Computed values

| compound | symmetry | system | theory | result | experimental value |
|---|---|---|---|---|---|
| CoCuSn2 | P-6m2 | -3% uniaxial strain along [11-20] | DFT-PBE | unit cell dimension a 4.078 Å; length of lattice vector c 10.27 Å; calculated density 8.269 g/cm^3; nearest-neighbor distance averaged over all atoms 2.577 Å; minimum first-shell distance around Co 2.481 Å; d_max from Co to its first coordination shell 2.653 Å | - |
| 3R-CuO2Rh | - | - | DFT-PBEsol | unit cell dimension a 3.071 Å; length of lattice vector c 16.95 Å; calculated density 7.143 g/cm^3; nearest-neighbor distance averaged over all atoms 1.879 Å | a = 3.08, c = 17.09 Å |
| Pb2ZrTiO6 | P4/mmm | at 7.5 GPa | DFT-PBEsol | unit cell dimension a 3.995 Å; length of lattice vector c 7.919 Å; calculated density 8.532 g/cm^3; nearest-neighbor distance averaged over all atoms 2.115 Å; minimum first-shell distance around Ti 1.890 Å; d_max from Ti to its first coordination shell 1.998 Å | - |
| MoS3SeW | - | free-standing 2D crystal | DFT-PBEsol | unit cell dimension a 3.177 Å; lattice constant b 5.494 Å; nearest-neighbor distance averaged over all atoms 2.412 Å; separation of the outermost nuclei along the surface normal 3.278 Å | - |
| GeSnTe2 | C2/m | +0.75% biaxial strain in the (100) plane | DFT-r2SCAN | unit cell dimension a 22.50 Å; lattice constant b 4.402 Å; length of lattice vector c 7.713 Å; calculated density 6.188 g/cm^3; nearest-neighbor distance averaged over all atoms 2.999 Å; minimum first-shell distance around Sn 3.028 Å | - |
| Al2Cu | P-3m1 | - | DFT-PBE | unit cell dimension a 2.859 Å; length of lattice vector c 6.257 Å; calculated density 4.407 g/cm^3; nearest-neighbor distance averaged over all atoms 2.578 Å; minimum first-shell distance around Cu 2.578 Å; d_max from Cu to its first coordination shell 2.859 Å | Al2Cu (θ, tetragonal, I4/mcm): density 4.34 g/cm³ |
| Al6CuNi | P-6m2 | - | DFT (LDA) | unit cell dimension a 4.194 Å; length of lattice vector c 7.576 Å; calculated density 4.088 g/cm^3; nearest-neighbor distance averaged over all atoms 2.441 Å | - |
| PdAuSn8 | C222 | - | DFT-PBE | unit cell dimension a 6.577 Å; lattice constant b 11.69 Å; length of lattice vector c 6.614 Å; calculated density 8.180 g/cm^3; nearest-neighbor distance averaged over all atoms 2.837 Å; minimum first-shell distance around Sn 2.825 Å | - |
| WMoN2 | Pmm2 | - | DFT-PBE | unit cell dimension a 2.872 Å; lattice constant b 2.881 Å; length of lattice vector c 4.980 Å; calculated density 12.41 g/cm^3; nearest-neighbor distance averaged over all atoms 2.179 Å; minimum first-shell distance around Mo 2.193 Å | - |
| NiPtSi2 | Pmn21 | -1.5% uniaxial strain along [010] | DFT-PBE | unit cell dimension a 3.536 Å; lattice constant b 5.329 Å; length of lattice vector c 5.866 Å; calculated density 9.313 g/cm^3; nearest-neighbor distance averaged over all atoms 2.366 Å; minimum first-shell distance around Ni 2.376 Å | - |
| wurtzite CuCl | P63mc | - | DFT-PBE | unit cell dimension a 3.830 Å; length of lattice vector c 6.340 Å; calculated density 4.081 g/cm^3; nearest-neighbor distance averaged over all atoms 2.341 Å; minimum first-shell distance around Cu 2.341 Å; d_max from Cu to its first coordination shell 2.362 Å | a = 3.91, c = 6.42 Å (wurtzite, high-temperature phase); CuCl (phase not stated): density 4.14 g/cm³ (cubic crystals) |
| Ag2Ge3Mn3 | Pn-3m | - | DFT-PBE | unit cell dimension a 6.353 Å | - |
| CGe3 | P-4m2 | - | DFT-PBE | unit cell dimension a 3.644 Å; length of lattice vector c 5.295 Å; calculated density 5.430 g/cm^3; nearest-neighbor distance averaged over all atoms 2.191 Å; minimum first-shell distance around C 2.123 Å; d_max from C to its first coordination shell 2.123 Å | - |
| BO4V | I-4 | at 4 GPa | DFT-r2SCAN | unit cell dimension a 4.427 Å; length of lattice vector c 7.217 Å; calculated density 2.953 g/cm^3; nearest-neighbor distance averaged over all atoms 1.502 Å; minimum first-shell distance around V 1.707 Å; d_max from V to its first coordination shell 1.707 Å | - |
| Cs3F7O2V2 | C2/c | - | PBE+U | unit cell dimension a 6.451 Å; lattice constant b 11.16 Å; length of lattice vector c 15.46 Å; lattice angle β of the conventional cell 90.50 degrees | - |
| scandium nitride | Fm-3m | +2% uniaxial strain along [111] | DFT (LDA) | unit cell dimension a 4.447 Å; calculated density 4.455 g/cm^3; nearest-neighbor distance averaged over all atoms 2.224 Å; minimum first-shell distance around N 2.224 Å; d_max from N to its first coordination shell 2.224 Å; ⟨ε⊥⟩ -0.365 % | unstrained ScN (NaCl type, Fm-3m): a = 4.505 Å; unstrained ScN (cubic, Fm-3m): density 4.21 g/cm³ (theoretical density) |
| laurite (ruthenium disulfide) | - | at 9 GPa | DFT-r2SCAN | unit cell dimension a 5.549 Å; calculated density 6.421 g/cm^3; nearest-neighbor distance averaged over all atoms 2.211 Å; minimum first-shell distance around Ru 2.325 Å; d_max from Ru to its first coordination shell 2.325 Å; change in cell volume -4.336 % | RuS2 (pyrite, Pa-3) at ambient pressure: a = 5.6 Å (298 K, X-ray diffraction), density 6.23 g/cm³ |
| AlBN2 | P-3m1 | - | PBE+D3(BJ) | unit cell dimension a 2.868 Å; calculated density 2.232 g/cm^3; nearest-neighbor distance averaged over all atoms 1.656 Å; minimum first-shell distance around Al 1.656 Å; d_max from Al to its first coordination shell 1.656 Å | - |
| Ge4Ni3Pt | Pm | +0.75% biaxial strain in the (100) plane | DFT-PBEsol | unit cell dimension a 5.354 Å; lattice constant b 3.535 Å; length of lattice vector c 5.911 Å; calculated density 9.820 g/cm^3; nearest-neighbor distance averaged over all atoms 2.366 Å; minimum first-shell distance around Ni 2.303 Å | - |
| CoNi3Si8 | Cmmm | - | DFT-PBE | unit cell dimension a 7.647 Å; lattice constant b 10.79 Å; length of lattice vector c 3.830 Å; calculated density 4.830 g/cm^3; nearest-neighbor distance averaged over all atoms 2.323 Å | - |
| Bi2MgO6Sn | Cm | at 5 GPa | DFT-PBE | unit cell dimension a 5.879 Å; lattice constant b 5.724 Å; length of lattice vector c 8.101 Å; calculated density 8.008 g/cm^3; nearest-neighbor distance averaged over all atoms 2.030 Å; minimum first-shell distance around Bi 2.153 Å | - |
| Ge2HfSnO6 | I4mm | at 6 GPa | DFT-r2SCAN | unit cell dimension a 5.622 Å; length of lattice vector c 8.153 Å; calculated density 6.939 g/cm^3; nearest-neighbor distance averaged over all atoms 2.036 Å | - |
| zirconium titanate | P2/c | -2.4% biaxial strain in the (001) plane | DFT-PBEsol | unit cell dimension a 5.346 Å; lattice constant b 5.362 Å; length of lattice vector c 5.882 Å; calculated density 4.455 g/cm^3; nearest-neighbor distance averaged over all atoms 1.918 Å; minimum first-shell distance around Zr 2.023 Å | unstrained ZrTiO4 (orthorhombic, Pbcn): density 5.06 g/cm³ |
| SrCo3Rh4O12 | Im-3 | - | PBE+U | unit cell dimension a 7.491 Å | - |
| Li2PbSe4Si | Pmm2 | at 2 GPa | DFT-PBEsol | unit cell dimension a 3.714 Å; lattice constant b 5.440 Å; length of lattice vector c 7.928 Å; calculated density 5.858 g/cm^3; nearest-neighbor distance averaged over all atoms 2.595 Å; average Si-site bond length (6 nearest neighbors) 2.610 Å | - |
| MoN3Ti2 | P-3m1 | - | DFT-PBEsol | unit cell dimension a 2.958 Å; length of lattice vector c 7.500 Å; calculated density 6.830 g/cm^3; nearest-neighbor distance averaged over all atoms 2.104 Å | - |
| cupric oxide | P42/mmc | -3% biaxial strain in the (001) plane | DFT-PBE | unit cell dimension a 2.857 Å; length of lattice vector c 5.287 Å; calculated density 6.122 g/cm^3; nearest-neighbor distance averaged over all atoms 1.946 Å; minimum first-shell distance around Cu 1.946 Å; d_max from Cu to its first coordination shell 1.946 Å | unstrained CuO (C2/c): density 6.4 g/cm³ (293 to 298 K) |
| GaIn3O6 | R3 | +1% biaxial strain in the (0001) plane | DFT-PBE | unit cell dimension a 5.509 Å; length of lattice vector c 14.32 Å; calculated density 6.753 g/cm^3; nearest-neighbor distance averaged over all atoms 2.087 Å; minimum first-shell distance around In 2.144 Å; d_max from In to its first coordination shell 2.321 Å | - |
| LiI | Fm-3m | - | DFT-PBEsol | unit cell dimension a 5.901 Å; calculated density 4.327 g/cm^3; nearest-neighbor distance averaged over all atoms 2.950 Å | a = 6 Å (rock salt, X-ray diffraction), density 4.08 g/cm³ (298 K, Eu-activated) |
| BaFe2I2P2 | Immm | no spin | DFT-PBEsol | unit cell dimension a 5.265 Å; lattice constant b 6.798 Å; length of lattice vector c 10.04 Å; calculated density 5.222 g/cm^3; nearest-neighbor distance averaged over all atoms 2.356 Å | - |
| GeN4Si2 | Pm | - | DFT-PBE | unit cell dimension a 7.806 Å; lattice constant b 2.987 Å; length of lattice vector c 7.817 Å; calculated density 3.881 g/cm^3; nearest-neighbor distance averaged over all atoms 1.764 Å; lattice angle β of the conventional cell 119.8 degrees | - |
| Ba2O6ScTa | Pmm2 | +3% uniaxial strain along [100] | DFT-r2SCAN | unit cell dimension a 4.227 Å; lattice constant b 8.272 Å; length of lattice vector c 4.094 Å; calculated density 6.920 g/cm^3; nearest-neighbor distance averaged over all atoms 2.166 Å; minimum first-shell distance around Ba 2.780 Å | - |